DFT results

formula; symmetry; system; theory; remark; result; measured
TiSnS₄ (titanium tin sulfide); P3̄m1; (0001) plane strained biaxially by -0.8%; SevenNet-0+D3(BJ) (machine-learned potential); -; lowest zone-centre optic mode frequency (negative when imaginary) 33.05 1/cm; -
monoclinic NbTe2; C2/m; +0.8% biaxial strain in the (001) plane; optB88-vdW; -; cell volume per atom 28 Å^3/atom; unstrained NbTe2 (C2/m): volume = 26.20 Å³/atom (diffraction)
10H-ZnS; P63mc; +4.5% uniaxial strain along [0001]; HSE06@PBE; -; calculated lowest direct band-gap energy E_dir 2.879 eV; unstrained ZnS (zinc blende, F-43m): band gap = 3.7 eV
In₄NAs₃; Pmm2; (010) plane strained biaxially by -2%; LDA; -; "a 3.973 Å; unit-cell edge length b 8.355 Å; c-axis length 5.583 Å; D_calc 6.255 g/cm^3; mean NN distance 2.369 Å; distance from arsenic to the closest atom in its first coordination shell 2.552 Å"; -
Nb₂S₅ (niobium sulfide); Pbam; -; HSE06; -; calculated energy gap 0.9 eV; -
HfO₂ (hafnium oxide); Pca2₁; -; PET-OMat-S (machine-learned potential); -; cell volume per atom 11 Å^3/atom; HfO2 (P21/c): volume = 11.53 Å³/atom (diffraction)
GaAlNAs; Pmm2; constrained to the GaAlNP lattice; LDA; -; average DOS within approximately ±0.2 eV of the Fermi level 0.145 states/eV per atom; -
Fe3Pd; Pm-3m; -; MS2; not the ground state; "average DOS within approximately ±0.2 eV of the Fermi level 0.954 states/eV per atom; Fermi velocity averaged over the Fermi surface 3.403 10⁵ m/s; near-EF spin polarization -63.56 %; highest spin moment of any atom 2.671 Bohr magnetons"; -
Ga₃AlN₄ (gallium aluminum nitride); P3m1; -2.25% strain applied along the [0001] axis; PET-OMAD-S+D3(BJ) (machine-learned potential); -; cell volume per atom 11 Å^3/atom; -
ScAlN₂ (scandium aluminum nitride); P3m1; (0001) plane strained biaxially by +3%; PBE; -; cell volume per atom 13 Å^3/atom; -
SrClI; F-43m; -; MACE-MPA-0 (machine-learned potential); doubtful: the cell is unstable against strain in DFT; "elastic stiffness constant C11 54.99 GPa; elastic stiffness constant C12 13.48 GPa; elastic stiffness constant C44 -11.69 GPa"; -
ZnSiN₂; R3m; -; PBEsol; -; cell volume per atom 10 Å^3/atom; -
K₂NaCl₃ (potassium sodium chloride); P3̄m1; (0001) plane strained biaxially by +1.2%; HSE06@PBE; -; calculated lowest direct band-gap energy E_dir 6.176 eV; -
CaZn₃O₄ (calcium zinc oxide); P3m1; -; PBEsol; -; "hole conductivity effective mass (directional harmonic mean) 1.160 m_0; Hill-averaged shear modulus GH 19.14 GPa; aggregate Young's modulus Y (VRH) 54.50 GPa; elastic stiffness constant C11 166.6 GPa; elastic stiffness constant C12 97.29 GPa"; -
TaPt₃Se₈ (tantalum platinum selenide); P2/m; +3.6% biaxial strain in (100), no Poisson relaxation; PBE+D3(BJ); -; "strain energy 27.84 meV per atom; average in-plane stress (tensile positive) 5.572 GPa"; -
double perovskite Sr₂ZnWO₆; P2₁/c; (001) plane strained biaxially by -0.75%; PBE; -; "strain energy 0.844 meV per atom; average in-plane stress (tensile positive) -1.282 GPa"; -